Computed values

Experimentally, LuFe2 (Fd-3m) has a saturation moment per atom of 0.95 μB (lower end of the range 2.85-3.00 quoted from two earlier measurements).
Task: estimate the r2SCAN result for LuFe2 [Fd-3m].
Answer: total magnetic moment per atom 1.19 Bohr magnetons per atom

Q: What does r2SCAN give for GdInN2 [R-3m] (+1% biaxial strain in the (0001) plane)?
A: The total magnetic moment per atom is 1.75 Bohr magnetons per atom.

Q: What does PBEsol give for Nb₂MnB₂ [P4/mbm, #127] (ferromagnetic order)?
A: The total magnetic moment per atom is 0.08 Bohr magnetons per atom.

Task: estimate the PBE result for LuV₄Fe₂Si₆ [Immm, #71].
Answer: total magnetic moment per atom 0.00 Bohr magnetons per atom

Task: estimate the revPBE result for Co₃PdFe₃ [R3, #146].
Answer: total magnetic moment per atom 1.95 Bohr magnetons per atom

Q: What does LDA give for Na₂NiVO₄ [C2/m, #12]?
A: The total magnetic moment per atom is 0.25 Bohr magnetons per atom.

Task: estimate the HSE06 result for Gd₂GaAlO₆ [R3, #146].
Answer: total magnetic moment per atom 1.40 Bohr magnetons per atom

Task: estimate the PBE result for a sheet of nickel monoxide (remark: doubtful).
Answer: total magnetic moment per atom 0.60 Bohr magnetons per atom

Q: What does PBE give for Co₄GeTi [P6̄m2, #187]?
A: The total magnetic moment per atom is 0.16 Bohr magnetons per atom.

Task: estimate the HSE06 result for chromium dibromide [C2/m, #12] (remark: not the ground state).
Answer: total magnetic moment per atom 1.33 Bohr magnetons per atom

Q: What does PBEsol give for Zr2VRu3Si3 [Amm2] (-3% uniaxial strain along [100]) (remark: doubtful)?
A: The total magnetic moment per atom is 0.04 Bohr magnetons per atom.

Task: estimate the PBEsol result for Cu₂FeGeS₄ [I4̄2m, #121] (+1.6% strain applied along the [001] axis) (remark: not the ground state).
Answer: total magnetic moment per atom 0.49 Bohr magnetons per atom